Computed values

compound  symmetry  system  functional  remark  calculated bandgap energy [eV]  measured
Te2MoO9  Cmmm  -  HSE06@PBE  -  1.72  -
Hf₂CS₂  I4/mmm  -  DFT-PBEsol  -  0.00  -
tungsten tantalum oxide (WTaO₄)  P6̄m2  -  vdW-DF-C09  -  0.00  -
tungsten molybdenum selenide (WMo₃Se₈)  Pmm2  -  HSE06@PBE  -  1.34  -
cubic ZrO₂  -  under 3 GPa pressure  HSE06@PBE  -  5.37  ZrO2 (cubic fluorite, Fm-3m) at ambient pressure: band gap = 5.8 eV (indirect)
HAlO2  Pnma  on the lattice of HGaO2  DFT-PBE  -  4.73  -
Ga₃InTeSe₃  P3m1  uniaxially strained by +2% along [112̄0]  DFT (LDA)  -  0.00  -
scandium aluminum nitride (Sc₂AlN₃)  I4/mmm  -  DFT (LDA)  doubtful: the gap is so narrow that the bands may be crossed or inverted  0.08  -
Ge₃Si₁₁  R3m  uniaxially strained by +1% along [0001]  DFT (LDA)  -  0.19  -
Al₂InAs₂Sb  Imm2  uniaxially strained by -2% along [001]  DFT-HSE06  -  1.15  -
ScH₂F  P4/mmm  -  DFT-r2SCAN  -  2.67  -
Ta-Ni-Cu-Ga compound TaNi₃Cu₃Ga  Pmmm  under 4 GPa pressure  DFT-PBEsol  -  0.00  -
copper gallium aluminum oxide (Cu₂GaAlO₄)  P3̄m1  (101̄0)-plane biaxial strain: +3.6%, cell clamped out of plane  optB86b-vdW  -  1.03  unstrained CuAl0.5Ga0.5O2 (alloy, R-3m): band gap = 2.84 eV (optical absorption)
hafnium zirconium oxide (HfZrO₄)  P4̄m2  -  HSE06@PBE  -  6.28  -
ZnPbSSe  P4/mmm  under 4 GPa pressure  DFT-r2SCAN  -  0.00  -
platinum selenide (PtSe₂)  -  2D slab, +1.2% equibiaxial in-plane strain  DFT-HSE06  doubtful: the k-points may have missed a band edge, or a crossing of bands  1.94  -
hafnium zirconium oxide (Hf₃ZrO₈)  Pmm2  -  WC  -  4.41  -
Al₈P₇As  Pmm2  uniaxially strained by +2% along [010]  PBE0@PBE  -  2.77  -
GeSi₃O₈  Cmmm  -  HSE06@PBE  -  5.57  -
zinc-blende GaSb  F4̄3m  (110)-plane biaxial strain: +2.4%, cell clamped out of plane  DFT (LDA)  -  0.00  unstrained GaSb (zinc blende, F-43m): band gap = 0.81 eV (0 K, low-temperature photoluminescence)
indium aluminum nitride (InAl₂N₃)  Cmc2₁  uniaxially strained by +0.75% along [001]  PBEsol+D3  -  1.56  -
SrCaTi2O6  P4/mmm  at 8 GPa  DFT-PBEsol  -  1.93  -
ZrHfC₂O₈  I4̄m2  under 1.5 GPa pressure  DFT-PBEsol  -  4.29  -
Sn₂K₂AsSb  P3m1  uniaxially strained by +2% along [11̄00]  DFT-HSE06  doubtful: the step to a band edge, which was taken from another method's bands, may not hold here  0.34  -
NbSeTe  P-3m1  -  DFT-r2SCAN  -  0.00  -
scandium gallium aluminum nitride (ScGaAl₂N₄)  Cm  -  HSEsol  -  4.13  -
MgCdCl2Br2  Cm  -  DFT (LDA)  -  3.03  -
1T-SnS₂  -  +1% biaxial strain parallel to (0001)  GW (G0W0@PBE)  -  1.97  SnS2 (P-3m1): band gap = 2.22 eV (single crystal, n-type, grown by chlorine vapor transport)
hafnium zirconium selenide (HfZr₃Se₈)  P3̄m1  +0.8% biaxial strain parallel to (0001)  HSE06+D3(BJ)-ATM  doubtful: the step to a band edge, which was taken from another method's bands, may not hold here  0.71  -
LaCuS2  P21/c  +2% uniaxial strain along [010], other dimensions held  DFT-HSE06  -  2.16  -
wurtzite CdS  -  +0.75% biaxial strain parallel to (0001)  DFT-HSE06  -  2.13  unstrained CdS (wurtzite, P63mc): band gap = 2.42 eV (at Γ)
CaWO3  Pm-3m  at 2 GPa  DFT-r2SCAN  -  0.00  -